Simulation summary

formula; symmetry; system; observed; functional; remark; result
Pu2C3-type lanthanum sesquicarbide; -; -; density = 6.07 g/cm³ (Pu2C3 type, X-ray); r2SCAN; -; "density ρ 6.04 g/cm³; energy above the convex hull of competing phases 14 meV/atom; cohesive energy of the solid 6.44 eV/atom; DOS at the Fermi level 0.46 per eV per atom"
chromatite (calcium chromate); -; temperature: 300; -; r2SCAN; -; "highest principal lattice thermal conductivity (LTC) at 300 K from an r2SCAN phonon BTE calculation 6.05 W/m·K; smallest principal value of the lattice thermal conductivity tensor at 300 K calculated with the r²SCAN functional 4.56 W/m·K; lattice thermal conductivity anisotropy κ_max/κ_min at 300 K (r2SCAN) 1.3; isotopically pure average lattice thermal conductivity at 300 K (r2SCAN, BTE) 5.08 W/m·K; r2SCAN average phonon linewidth-to-frequency ratio at 300 K 2.8 %; proportion of κL due to wave-like phonon tunnelling at 300 K (Boltzmann equation, r2SCAN) 8 %"
beta-diantimony tetroxide; C2/c; -; volume = 12.66 Å³/atom (diffraction); r2SCAN+rVV10; -; cell volume per atom 12.7 Å³/atom
Na2RuPdAs2; P4/nmm; -; -; r2SCAN, from the Fermi surface; -; mean free-carrier plasma frequency ωpl 3.31 eV
Li3 P2 Zr1; P3̄m1; -; -; PBEsol; -; enthalpy of formation -0.89 eV/atom
Mn3CuAg; P4/nmm; -; -; r2SCAN; -; cell volume per atom 14.7 Å³/atom
TlCrS2; R3m; -; -; r2SCAN+rVV10; -; "density ρ 6.54 g/cm³; energy above the convex hull of competing phases 1 meV/atom; cohesive energy of the solid 3.92 eV/atom"
ScO(OH)·H₂O; Pmn2₁; -; Sc(OH)3 (Im-3): formation enthalpy = -1363.6 kJ/mol, or -2.019 eV/atom (298 K); r2SCAN+D4; -; enthalpy of formation -2.01 eV/atom
Ga2 H1 N2 Sr3; I4/mmm; -; -; r2SCAN; -; "density ρ 4.76 g/cm³; energy above the convex hull of competing phases 94 meV/atom; cohesive energy of the solid 3.52 eV/atom; DOS at the Fermi level 0.21 per eV per atom"
ordered Zr₀.₅Ti₀.₅Te₂; P2/m; -; -; anisotropic Eliashberg theory in PBEsol; -; Tc (aniso. Eliashberg) 0.2 K
In(SH)S; Pmn21; -; -; r2SCAN; -; "maximum electromechanical coupling coefficient k_t² 8.2 %; d33,max 16.8 pC/N; maximum longitudinal piezoelectric constant e33 1.05 C/m²; largest transverse piezoelectric stress coefficient e31,f of a film clamped in plane 0.67 C/m²; maximum longitudinal piezoelectric voltage coefficient 94.3 mV m/N; maximum energy harvesting figure of merit e31,f²/ε 3.6 GPa"
tetragonal perovskite BTO; -; -; volume = 12.86 Å³/atom (diffraction); r2SCAN+rVV10; -; cell volume per atom 12.8 Å³/atom
Ba1 Cs1 F3; R3c; -; -; r2SCAN; without LO-TO splitting; top zone-centre optical mode 377 cm⁻¹
Sc4Re5Al3; P-6m2; -; -; r2SCAN; -; "density ρ 9.46 g/cm³; energy above the convex hull of competing phases 15 meV/atom; cohesive energy of the solid 5.83 eV/atom; DOS at the Fermi level 0.49 per eV per atom"
Bi1 Cs1 O2; C2/c; -; -; r2SCAN+rVV10; -; enthalpy of formation -1.51 eV/atom
CaMgTi2O6; P42/nmc; -; -; r2SCAN; -; cell volume per atom 10.5 Å³/atom